[LDA] zinc-blende CdTe in F-43m, +1.5% biaxial strain in the (001) plane: theoretical band gap = 0.49 eV [experiment: unstrained CdTe (cubic, F-43m): band gap = 1.45 eV]
[GW (G0W0@PBEsol)] zinc-blende AlP in F-43m: theoretical band gap = 2.21 eV [experiment: band gap = 2.45 eV (300 K)]
[HSE] rutile GeO2, started as Pnnm: theoretical band gap = 3.56 eV [experiment: band gap = 4.68 eV (rutile, 10 K, optical absorption)]
[GW (G0W0@PBEsol)] wurtzite BeO in P6_3mc, #186, -0.5% biaxial strain in the (0001) plane: theoretical band gap = 10.51 eV [experiment: unstrained BeO (P63mc): band gap = 10.6 eV]
[HSE06@PBE] RbBiS2 (rubidium bismuth sulfide) in R-3m, #166: theoretical band gap = 2.04 eV [experiment: band gap = 1.36 eV (300 K, thermal gap)]
[B3LYP] BaScGeH in P-6m2, #187 (remark: doubtful: the step to a band edge, which was taken from another method's bands, may not hold here): theoretical band gap = 0.50 eV
[HSE06@PBE] GaAl2SbAs2 in I-4m2, #119: theoretical band gap = 1.64 eV
[r²SCAN] rocksalt ZrN in Fm-3m, #225, at 16 GPa: theoretical band gap = 0.00 eV [experiment: ZrN (NaCl type, Fm-3m) at ambient pressure: band gap = 0 eV (a metal, no gap)]
[r²SCAN] Heusler TiPd2Al: theoretical band gap = 0.00 eV
[GW (G0W0@PBE)] zincblende InP in F-43m, #216: theoretical band gap = 1.17 eV [experiment: band gap = 1.35 eV (cubic (-43m))]
[GFN1-xTB (tight binding)] zincblende CuBr, at 1 GPa: theoretical band gap = 2.20 eV [experiment: CuBr (zincblende, F-43m) at ambient pressure: band gap = 3.07 eV (4 K, two-photon absorption)]
[GGA-PBEsol] MoAg intermetallic in Pmma, #51: theoretical band gap = 0.00 eV
[PBE0@PBE] cubic Li3Sb, -1.6% uniaxial strain along [110]: theoretical band gap = 1.78 eV [experiment: unstrained Li3Sb (β, Fm-3m): band gap = 1.25 eV]
[rSCAN] Na3VSe4 (sodium vanadium selenide) in I-43m, #217: theoretical band gap = 0.85 eV
[rSCAN] Al4AsSb3 in P-4m2, #115: theoretical band gap = 1.24 eV
[GGA-PBE] HfNbSi2 in R-3m: theoretical band gap = 0.00 eV